We ran r²SCAN+rVV10 on InSiTe3 [R-3] and found that its ΔEf is -0.30 eV per atom.

We ran r²SCAN+rVV10 on Y2C3Sb [Cm] and found that its volume is 18.2 Å³ per atom.

We ran r2SCAN on Ag2Cd [Cmcm] (no spin) and found that its ΔEf is -0.06 eV per atom.

We ran r2SCAN on CrRu4Ga2Al [R-3m] and found that its shear modulus is 108 GPa and its modulus of elasticity in tension is 278 GPa.

When WP2Se7 [R-3m] is calculated with r²SCAN+rVV10, the D_calc is 5.91 g/cm3, the formation energy with respect to competing phases is 289 meV/atom, the cohesive energy (E_coh) is 3.37 eV per atom and the total density of states (TDOS) at EF is 0.37 per eV per atom.

When K4NaBi11Fe12O38 [I-4m2] is calculated with r²SCAN+rVV10, the net magnetization is 0.00 μB/atom.

We ran r2SCAN on Li7Nb12O24 [P-1] and found that its bulk modulus K is 124 GPa.

When K2AuBi [Cmcm] is calculated with r²SCAN+rVV10, the ΔEf is -0.49 eV per atom.

When Ti2RuSi [Pmmn] is calculated with r2SCAN, the calculated Eg is 0.00 eV.

When CuB2O4 [C2/c] is calculated with r²SCAN+U, the volume is 7.8 Å³ per atom. Measurements on CuB2O4 (I-42d) find a volume of 8.90 Å³/atom (diffraction).

We ran r2SCAN on BiGaO3 [R3c] and found that its shear modulus is 39 GPa and its modulus of elasticity in tension is 106 GPa.

When MoN2 (molybdenum dinitride) [R3m] is calculated with r2SCAN, the ΔEf is 0.37 eV per atom.